At the DFT (r2SCAN) level, tetragonal ScCu$_2$PS$_2$ (space group I4/mmm) shows a density of states within about 0.2 eV of the Fermi level of 0.723 states/eV per atom.
At the LDA (VWN) level, rhombohedral BiAlO$_3$ (space group R3c) shows a calculated band gap of 2.80 eV.
According to PBE+D3(BJ), monoclinic VPtTe$_4$ (space group P2/m) (+0.75% uniaxial strain along [001]) has a lattice constant a of 5.633 Å, a lattice constant b of 3.821 Å, a lattice constant c of 6.899 Å, a density of 8.461 g/cm³, a mean distance to the nearest neighbour of 2.695 Å and a shortest distance from Te to its first shell of neighbours of 2.679 Å.
At the DFT (LDA) level, PbSrHfTiO6 (space group F-43m) shows a calculated smallest direct gap of 2.615 eV.
At the DFT (LDA) level, trigonal SnPtS$_4$ (space group P-3m1) shows a mean electron effective mass of 0.40 m_e.
According to DFT (PBEsol), orthorhombic ordered Sn$_{0.5}$Si$_{0.5}$O$_2$ (space group Cmmm) (+1.5% biaxial strain in the (010) plane, other dimensions held) has a calculated smallest direct gap of 1.665 eV.
According to DFT (PBEsol), α-V2O5 (space group Pmmn) has an elastic Debye temperature of 426.2 K.
At the MACE-MPA-0 (machine-learned potential) level, trigonal In$_6$P$_5$N (space group P31m) (remark: without LO-TO splitting) shows a highest zone-center phonon frequency of 437 cm-1.
According to LAK, monoclinic Nb$_4$AlN$_5$ (space group C2/m) (-3% biaxial strain in the (100) plane) has a density of states within about 0.2 eV of the Fermi level of 0.312 states/eV per atom.
According to DFT (PBEsol), RuNiAl2 (space group P4/mmm) (-1.5% uniaxial strain along [100], other dimensions held) (remark: without LO-TO splitting) has a highest zone-center phonon frequency of 390 cm-1.
At the PET-OMat-S (machine-learned potential) level, monoclinic ordered W$_{0.8}$Mo$_{0.2}$ (space group C2/m) (+1.6% biaxial strain in the (100) plane) shows an energy relative to the unstrained cell of 12.53 meV/atom and a mean in-plane stress, positive in tension of 7.615 GPa.
At the DFT (PBEsol) level, trigonal Au$_4$CoAgSn$_6$ (space group P3m1) shows a formation energy of -0.16 eV/atom.
According to DFT (PBEsol), rock-salt LaSb (space group Fm-3m) (+2% biaxial strain in the (001) plane, other dimensions held) has a calculated band gap of 0.00 eV. Measurements on unstrained LaSb (NaCl type, Fm-3m) find a band gap of 0 eV (a metal, no gap).
At the PBE+U level, RbK2Ni3F9 (space group P63/mmc, No. 194) shows a formation energy of -2.65 eV/atom.
At the DFT (PBE) level, rhombohedral Hf$_2$Si$_3$C$_5$ (space group R3m) (+3% biaxial strain in the (0001) plane, other dimensions held) shows a mean electron effective mass of 0.74 m_e.
At the PET-OMat-S+D3(BJ) (machine-learned potential) level, orthorhombic ordered WS$_{1.5}$Te$_{0.5}$ (space group Pmc2$_1$) shows a shear modulus (Hill average) of 38.70 GPa, a Young's modulus (Hill average) of 94.73 GPa and a Poisson's ratio (Hill average) of 0.224.
At the PW91 level, Co (space group Fm-3m) (+1.5% uniaxial strain along [111], other dimensions held) shows a net magnetic moment of 1.66 μB/atom. In experiments on unstrained Co (close-packed cubic, Fm-3m), the saturation moment per atom is 1.7 μB.
According to DFT (PBE), tetragonal NaSr$_2$LaTi$_4$O$_{12}$ (space group P-42m) (-0.8% biaxial strain in the (001) plane) has an energy relative to the unstrained cell of 1.563 meV/atom and a mean in-plane stress, positive in tension of -2.425 GPa.
According to vdW-DF-C09, rhombohedral BaSrF$_2$Br$_2$ (space group R-3m) (on the lattice of BaSrF2Cl2) (remark: doubtful) has a hole mass (harmonic mean over directions) of 2.721 m_e.
At the DFT (PBEsol) level, CdMnSSe (space group R3m) (-2% biaxial strain in the (0001) plane) shows a net magnetic moment of 0.00 μB/atom.
According to RPBE, Ba3Mn2O8 (space group R-3m) has a largest spin moment on one atom of 1.585 μB.
According to MEAM (force field), orthorhombic CoNi$_3$ (space group Cmmm) (-2% biaxial strain in the (001) plane) has an energy relative to the unstrained cell of 10.54 meV/atom and a mean in-plane stress, positive in tension of -7.826 GPa.
At the rev-vdW-DF2 level, trigonal ordered ZrSe$_{0.5}$Te$_{1.5}$ (space group P3m1) (on the lattice of Mo2SeTe3) shows a density of states within about 0.2 eV of the Fermi level of 0.917 states/eV per atom.
According to PET-OMAD-S (machine-learned potential), orthorhombic HfMoO$_4$F$_2$ (space group Pmmm) has a shear modulus (Hill average) of 72.31 GPa and a Young's modulus (Hill average) of 186.9 GPa.
At the SCAN level, cubic Si$_7$C (space group P-43m) shows a volume of 17.2 Å³/atom.
At the DFT (r2SCAN) level, B1 NaBr (at 4.5 GPa) shows a hole mass (harmonic mean over directions) of 0.891 m_e and a melting point of 1600 K. Experimentally, NaBr (Fm-3m) at ambient pressure has a melting point of 1028 K.
According to DFT (LDA), tetragonal CuO (space group P4$_2$/mmc) has a volume of 10.4 Å³/atom. Measurements on CuO (C2/c) find a volume of 10.13 Å³/atom (diffraction).
According to revPBE, hexagonal CrWN$_2$ (space group P-6m2) (remark: doubtful) has a largest spin moment on one atom of 1.017 μB.
According to DFT (r2SCAN), 6H-SiC (space group P63mc) (+0.5% biaxial strain in the (0001) plane) has a mean electron effective mass of 0.47 m_e. In experiments on unstrained SiC (6H, P63mc), the electron mass is 0.69 m_e.
At the AM05 level, In5GaAs6 (space group Cm) (+3.6% biaxial strain in the (001) plane, other dimensions held) shows an energy relative to the unstrained cell of 27.74 meV/atom and a mean in-plane stress, positive in tension of 4.075 GPa.
At the DFT (r2SCAN) level, tetragonal SrAl$_2$ZrO$_6$ (space group P4/mmm) shows a lattice constant a of 3.684 Å, a lattice constant c of 7.377 Å, a density of 5.453 g/cm³ and a mean distance to the nearest neighbour of 1.979 Å.
At the DFT (PBEsol) level, a nanosheet of ZrAsBr (-1.2% uniaxial strain in its plane, at right angles to a shortest lattice vector) shows an energy relative to the unstrained cell of 1.165 meV/atom and a uniaxial stress, positive in tension of -0.652 N/m.